| Formula | Symmetry | System | observed | Theory | Remark | Result |
|---|---|---|---|---|---|---|
| tetragonal Si11 Sn1 | #115 | +3% biaxial strain in the (001) plane, other dimensions held | - | r²SCAN | - | elastic strain energy 23.85 meV per atom; average in-plane stress (tensile positive) 5.643 GPa |
| CuAu-ordered GaAs<sub>0.5</sub>P<sub>0.5</sub> | - | -4.5% biaxial strain in the (001) plane | GaAs0.5P0.5 (alloy, F-43m): smallest direct gap = 2.04 eV (polycrystal, 1e+17 carriers per cm³, 300 K, electroreflectance) | PW91 | - | computed smallest valence-to-conduction band gap at the same k-point 0.964 eV |
| MgCd2Zn3O6 | P3m1 | +2% biaxial strain in the (0001) plane | - | MACE-MPA-0 (machine-learned potential) | - | cell volume per atom 14.1 Å^3/atom |
| tetragonal Fe9 Ga2 Ge1 | #139 | - | - | PBE | - | ρ 8.238 g/cc; mean nearest-neighbor separation 2.494 Å; lattice constant a 4.121 Å; lattice constant c 16.97 Å; ⟨d⟩ from the Ge site to its 8 NNs 2.486 Å |
| rhombohedral ordered Sn<sub>0.2</sub>Si<sub>0.8</sub>C | #160 | - | - | PBE | - | computed band-gap energy 1.07 eV |
| orthorhombic ordered Sn<sub>0.5</sub>Ge<sub>0.5</sub>O<sub>2</sub> | #65 | +1.5% uniaxial strain along [100], other dimensions held | - | PBE | - | computed smallest valence-to-conduction band gap at the same k-point 0.459 eV |
| orthorhombic silicon diselenide | - | +1% biaxial strain in the (100) plane, other dimensions held | - | r2SCAN+rVV10 | - | electron band mass 0.70 m0 |
| AgCd | Pm-3m | - | volume = 18.46 Å³/atom (diffraction) | rSCAN | - | cell volume per atom 18.7 Å^3/atom |
| trigonal Be2 Mg1 P2 | #164 | - | - | PBE | - | cell volume per atom 14.3 Å^3/atom |
| KScTi2O6 | P4/mmm | - | - | PBE | doubtful | electron band mass 0.60 m0 |
| monoclinic ordered In<sub>0.25</sub>Ga<sub>0.375</sub>Al<sub>0.375</sub>N | #8 | +1% uniaxial strain along [001] | - | SevenNet-0 (machine-learned potential) | - | cell volume per atom 12.4 Å^3/atom |
| tetragonal O4 Ru1 W1 | #113 | +2% biaxial strain in the (001) plane | - | PBEsol | - | cell volume per atom 10.9 Å^3/atom |
| orthorhombic Co1 Mo1 Si1 | #38 | +1% uniaxial strain along [001] | - | PBEsol | - | largest Mo–ligand distance in the first coordination shell 2.914 Å; strain averaged over the two transverse directions -0.249 % |
| Si5C3 | Pm | +2% uniaxial strain along [100] | - | r²SCAN | - | lattice constant a 5.850 Å; b-axis lattice constant 3.163 Å; lattice constant c 5.895 Å; ρ 2.846 g/cc; mean nearest-neighbor separation 1.848 Å; d<sub>min</sub>(Si–first shell) 1.848 Å |
| Ge1 I2 La1 Y1 | - | two-dimensional crystal, -1.5% biaxial strain in its plane | - | PBE | - | computed band-gap energy 0.23 eV |
| hexagonal I7 Se1 Ta3 | #186 | at 4 GPa | - | PBE+D3(BJ) | without LO-TO splitting | highest Γ-point phonon frequency 284 1/cm |